Simulation summary

| Compound | Space group | Case | Method | Remark | Result | experimental value |
|---|---|---|---|---|---|---|
| ZnPbTe₂ | R3̄m | - | SevenNet-l3i5 (machine-learned potential) | - | elastic constant C11 44.35 GPa; elastic constant C12 52.06 GPa; elastic constant C13 30.87 GPa; elastic constant C33 66.75 GPa; elastic constant C44 -4.89 GPa | - |
| MnCdSe₂ | I4̄2d | - | DFT (PBE) | - | maximum atom-resolved spin moment 4.062 μB | - |
| MnFeBr4 | - | sheet, +2% uniaxial strain in its plane, at right angles to a shortest lattice vector | DFT (PBEsol) | - | cell parameter a 3.695 Å; cell parameter along the b axis 6.606 Å; avg. NN distance rNN 2.606 Å; thickness d from the bottommost to the topmost atom 2.975 Å; minimum first-shell distance around Br 2.591 Å; maximum first-shell bond length around bromine 2.676 Å | - |
| In₅AlAs₆ | Cm | - | MACE-MPA-0 (machine-learned potential) | - | volume 28.5 Å^3/atom | - |
| ordered Na₀.₂₅Li₁.₇₅O | Cm | - | HSE06@PBE | - | calculated band gap 6.04 eV | - |
| In₂Ba | P4/nmm | uniaxial strain ε = -1.5% along [110] | PBE+D3 | doubtful: the k-mesh, or the interpolation on it, may be too coarse | stress along the uniaxial loading direction (positive for tension) -0.287 GPa | - |
| I-AuBr | - | biaxially strained by +3% in the (001) plane | optB88-vdW | - | volume 30.1 Å^3/atom | unstrained AuBr (I41/amd): volume = 27.85 Å³/atom (diffraction) |
| HfFe₂BaO₆ | P4/mmm | - | DFT (PBEsol) | - | volume 10.5 Å^3/atom | - |